DFT results

We ran PBEsol on CaScZnGa (No. 216) (remark: without LO-TO splitting) and found that its highest-frequency Γ mode without LO–TO splitting is 224 cm⁻¹. When Ga7N2P2As3 (No. 160) ((0001) plane strained biaxially by -0.75%) is calculated with PBEsol, the atomic volume is 18.4 Å^3/atom. We ran vdW-DF2 on ScCu2Si2 (I4/mmm) and found that its density of states N(E) averaged over approximately EF ± 0.2 eV is 0.250 states/eV per atom. We ran optB86b-vdW on MoVS2Se2 (No. 156) (at a pressure of 4 GPa) and found that its calculated E_gap is 0.00 eV. When TiMoS2Te2 (No. 156) is calculated with SCAN+rVV10 (remark: doubtful: the gap is so narrow that the bands may be crossed or inverted), the calculated E_gap is 0.02 eV. When BeCu2SnSeS3 (No. 1) is calculated with HSE06, the E_form is -0.61 eV atom⁻¹. We ran r²SCAN-L on Ir2Au (No. 227) and found that its calculated E_gap is 0.00 eV. We ran r²SCAN+SOC on Ti4PtZn (No. 65) (using the Hf4PtZn cell parameters) and found that its density of states N(E) averaged over approximately EF ± 0.2 eV is 0.909 states/eV per atom. We ran r²SCAN on Ba2Zn4Bi3P (No. 21) (+3% biaxial strain parallel to (001), zero out-of-plane strain) and found that its frequency of the lowest Γ-point optical mode (negative values denote imaginary frequencies) is 32.69 cm⁻¹. We ran AM05 on Ba2Sr2Ag4Sb3As (Cm) (remark: doubtful: it includes the strain energy of another functional's geometry) and found that its energy relative to the composition-weighted average of BaSrAg2Sb2 and BaSrAg2As2 in their P-3m1 forms is 8.047 meV per atom. We ran r²SCAN+SOC on YLi5F8 (No. 119) (remark: doubtful) and found that its harmonic average of the effective mass of holes over crystal directions is 3.890 m_0. We ran r²SCAN on Fr2WOCl5 (No. 107) (+3% biaxial strain parallel to (001), zero out-of-plane strain) and found that its frequency of the lowest Γ-point optical mode (negative values denote imaginary frequencies) is 19.35 cm⁻¹. We ran r²SCAN on TiN (No. 189) and found that its crystallographic density Dx is 4.909 g/cm^3, its mean nearest-neighbour distance is 2.032 Å, its lattice constant a is 5.093 Å, its unit-cell parameter c is 2.795 Å and its average nearest-neighbor distance at the 5-coordinate N site is 2.081 Å. Experiment gives TiN (face-centred cubic, Fm-3m) a density of 5.43 g/cm³. When Li3InAl2S6 (No. 82) (using the Li3InAl2Se6 cell parameters) is calculated with r²SCAN, the static relative permittivity is 8.3. We ran HSE06 on P-Ti3AlC ((001) plane strained biaxially by +2.4%) and found that its calculated E_gap is 0.00 eV. When NbRuIrCo (Pmmm) is calculated with WC, the density of states N(E) averaged over approximately EF ± 0.2 eV is 0.869 states/eV per atom and the mean carrier speed at the Fermi energy is 4.009 10⁵ m/s. We ran HSE06 on FrTl2NbSe2S2 (No. 42) and found that its calculated E_gap is 2.53 eV. When IrNi3 (No. 221) is calculated with PET-OMat-S (machine-learned potential), the E_form is 0.05 eV atom⁻¹. When MnFe2Co3 (No. 123) ((110) plane strained biaxially by -1.2%) is calculated with BLYP, the density of states N(E) averaged over approximately EF ± 0.2 eV is 0.524 states/eV per atom, the spin polarization ratio near the Fermi energy is -10.68 % and the largest local spin magnetic moment μ_spin is 3.122 μ_B. When Sr2Pd (No. 140) is calculated with SCAN, the E_form is -0.44 eV atom⁻¹. We ran r²SCAN on chalcopyrite CuGaSe2 (No. 122) ((110) plane strained biaxially by +2.25%) (remark: without LO-TO splitting) and found that its highest-frequency Γ mode without LO–TO splitting is 236 cm⁻¹. In experiments on unstrained CuGaSe2 (I-42d), the highest zone-centre phonon is 257 cm⁻¹ (polarised infrared reflectivity). We ran r²SCAN+rVV10 on MnPd5 (No. 189) (remark: not the ground state) and found that its atomic volume is 14.8 Å^3/atom. When PtAu2Hg (No. 35) is calculated with HISS, the atomic volume is 17.6 Å^3/atom. When Cs2MgCl4 (No. 139) is calculated with BLYP+D3(BJ), the static relative permittivity is 6.6.